With DFT-r2SCAN, we obtain for tetragonal LaEuNi4P4 (space group P4/mmm, tetragonal) a heat of formation of -1.0 eV per atom. Calculations on hexagonal ZrTcSi (space group P-62m, hexagonal) with DFT-r2SCAN yield a mean atomic volume of 16 Å³ per atom. With DFT-r2SCAN, we obtain for rhombohedral TiW2Re2C4 (space group R-3m, rhombohedral) (no spin) a heat of formation of -0.2 eV per atom. With DFT-r2SCAN, we obtain for orthorhombic YZr2CuGa2 (space group Cmcm, orthorhombic) (no spin) a theoretical E_gap of 0.0 eV. Calculations on orthorhombic LiCa2Ga (space group Pmma, orthorhombic) with DFT-r2SCAN yield a heat of formation of -0.2 eV per atom. With DFT-HSE06, we obtain for orthorhombic aluminium oxyhydroxide (space group Fdd2, orthorhombic) a mean atomic volume of 7 Å³ per atom. Measurements on AlO(OH) (Pnma) find a volume of 7.38 Å³/atom (diffraction). Calculations on rhombohedral YPaO4 (space group R-3m, rhombohedral) (gap: HSE06) with the Bethe-Salpeter equation (on r2SCAN's bands, from HSE06's gap) yield a first bright exciton energy (based on the HSE06 gap) of 4.48 eV. With DFT-r2SCAN, we obtain for rhombohedral KCrTe2 (space group R-3m, rhombohedral) a mean atomic volume of 30 Å³ per atom. Calculations on tetragonal InOsTcO6 (space group P-42_1m, tetragonal) with DFT-r2SCAN yield a maximum local magnetic moment of 1.49 μB, a saturation magnetisation μ_0M_s of 0.00 T and an energy of the lowest non-ferromagnetic order relative to the ferromagnetic state of -154.9 meV per magnetic atom. With DFT-HSE06, we obtain for tetragonal cesium tetrabromopalladate(II) (space group P4/mmm, tetragonal) a theoretical direct gap Eg^dir of 2.86 eV. With r2SCAN+U, we obtain for trigonal CoMnPdF6 (space group P312, trigonal) a maximum local magnetic moment of 4.21 μB, a saturation magnetisation μ_0M_s of 0.61 T and an energy of the lowest non-ferromagnetic order relative to the ferromagnetic state of -68 meV per magnetic atom. Calculations on monoclinic Cs2TlBiCl6 (space group P2_1/c, monoclinic) with r2SCAN+rVV10 yield a mean atomic volume of 35 Å³ per atom. With DFT-PBE, we obtain for rhombohedral Ti2Ni3Sn2 (space group R3m, rhombohedral) a heat of formation of -0.4 eV per atom. With r2SCAN+rVV10, we obtain for rhombohedral Gd2SeBr2 (space group R-3m, rhombohedral) a net magnetic moment μ of 0.0 μ_B/atom. Calculations on monoclinic PtRhO4 (space group P2_1/c, monoclinic) with DFT-r2SCAN (remark: the magnetic order is undecided) yield a maximum local magnetic moment of 0.39 μB, a saturation magnetisation μ_0M_s of 0.18 T, an unsigned degree of spin polarisation at EF of 82 % and an energy of the lowest non-ferromagnetic order relative to the ferromagnetic state of 2.3 meV per magnetic atom. Calculations on MnRh3C (space group Pm-3m) with DFT-r2SCAN yield a net magnetic moment μ of 1.1 μ_B/atom.